| Formula | Space group | System | Theory | Remark | Result | lab value |
|---|---|---|---|---|---|---|
| FrMnSb | P4/nmm | Ge<sub>Sb</sub>, on 1 of 8 sublattice sites | HISS | - | computed largest spacing between adjacent energy levels near the Fermi level 0.470 eV; computed energy gap between occupied and unoccupied states 0.423 eV; M<sub>tot</sub> per cell 1 Bohr magnetons; maximum site-projected spin moment 4.696 Bohr magnetons | - |
| NaMnO<sub>4</sub> | P2<sub>1</sub>/c | neutral V<sub>Mn</sub>, 24-atom host supercell | HSE06 | - | computed largest spacing between adjacent energy levels near the Fermi level 1.306 eV; computed energy gap between occupied and unoccupied states 0.443 eV; M<sub>tot</sub> per cell 5 Bohr magnetons; maximum site-projected spin moment 0.770 Bohr magnetons | - |
| Sc<sub>3</sub>GaAl<sub>4</sub>N<sub>8</sub> | Cm | neutral Cu<sub>i</sub>, 32-atom host supercell | PBEsol | - | computed largest spacing between adjacent energy levels near the Fermi level 2.240 eV; computed energy gap between occupied and unoccupied states 0.000 eV | - |
| wolframite-type ScNbO4 | P2/c | Te substituting for Nb, 1 in 4 | TASK | - | computed largest spacing between adjacent energy levels near the Fermi level 2.690 eV; computed energy gap between occupied and unoccupied states 0.322 eV | undoped ScNbO4 (monoclinic wolframite-type, P2/c): band gap = 4.8 eV (powder, UV-vis diffuse reflectance) |
| ScInS<sub>3</sub> | - | atomically thin sheet | HSE06 | - | computed largest spacing between adjacent energy levels near the Fermi level 3.015 eV; computed energy gap between occupied and unoccupied states 3.015 eV | - |
| PbSn<sub>2</sub>S<sub>3</sub> | P-1 | neutral V<sub>Sn</sub> (site 1 of 2), 36-atom host supercell | HSE06 | - | computed largest spacing between adjacent energy levels near the Fermi level 1.610 eV; computed energy gap between occupied and unoccupied states 0.000 eV | - |
| B8 BaO | - | P<sub>O</sub>, on 1 of 24 sublattice sites | N12 | doubtful | computed largest spacing between adjacent energy levels near the Fermi level 1.452 eV | undoped BaO (Fm-3m): band gap = 4.2 eV (single crystal) |
| cubic perovskite KTaO<sub>3</sub> | - | Ra<sub>K</sub>, on 1 of 8 sublattice sites | r²SCAN+D3(BJ)-ATM | - | computed largest spacing between adjacent energy levels near the Fermi level 2.745 eV; computed energy gap between occupied and unoccupied states 0.000 eV | undoped KTaO3 (Pm-3m): band gap = 3.4 eV |
| GaAlAs2 | Pm | neutral Ga vacancy (site 1 of 3), 48-atom cell | r2SCAN | - | computed largest spacing between adjacent energy levels near the Fermi level 1.440 eV; computed energy gap between occupied and unoccupied states 0.000 eV | - |
| La3NbO7 | Cmcm | Ca substituting for La (4-fold site), 8.33% Ca | HSE06 | - | computed largest spacing between adjacent energy levels near the Fermi level 3.740 eV; computed energy gap between occupied and unoccupied states 0.498 eV; M<sub>tot</sub> per cell 1 Bohr magnetons; maximum site-projected spin moment 0.229 Bohr magnetons | undoped La3NbO7 (phase not stated): band gap = 3.9 eV (powder) |
| In<sub>2</sub>GaN<sub>3</sub> | P-4m2 | neutral V<sub>N</sub> (site 1 of 3), 48-atom host supercell | HSE06 | - | computed largest spacing between adjacent energy levels near the Fermi level 1.286 eV; computed energy gap between occupied and unoccupied states 0.000 eV | - |
| BaScAuSe<sub>3</sub> | Cmcm | - | AK13 | - | computed largest spacing between adjacent energy levels near the Fermi level 1.554 eV; computed energy gap between occupied and unoccupied states 1.554 eV | - |
| orthorhombic SiS<sub>2</sub> | - | Ge<sub>S</sub>, on 1 of 24 sublattice sites | r²SCAN+D3(BJ) | - | computed largest spacing between adjacent energy levels near the Fermi level 2.325 eV; computed energy gap between occupied and unoccupied states 2.325 eV | - |
| Mg<sub>2</sub>AsN<sub>3</sub> | Cmc2<sub>1</sub> | P<sub>N</sub> (next to 1 As), on 1 of 24 sublattice sites | mBEEF | - | computed largest spacing between adjacent energy levels near the Fermi level 2.901 eV; computed energy gap between occupied and unoccupied states 2.901 eV | - |
| Sc<sub>5</sub>GaN<sub>6</sub> | C2/m | neutral V<sub>Sc</sub> (site 1 of 3), 36-atom host supercell | HSE06 | doubtful: the moment doesn't fit the electron count, so bands are partly filled on this k-mesh | computed largest spacing between adjacent energy levels near the Fermi level 1.262 eV; computed energy gap between occupied and unoccupied states 0.000 eV; M<sub>tot</sub> per cell 2.25 Bohr magnetons; maximum site-projected spin moment 0.282 Bohr magnetons | - |
| fergusonite LaNbO4 | C2/c | P substituting for O (site 2 of 2), 1 in 16 | evGW0@r²SCAN | doubtful | computed largest spacing between adjacent energy levels near the Fermi level 1.972 eV | LaNbO4 (C2/c): optical gap = 4.35 eV (from a fit that allows for excitons, at an unstated temperature, by diffuse reflectance, on a powder) |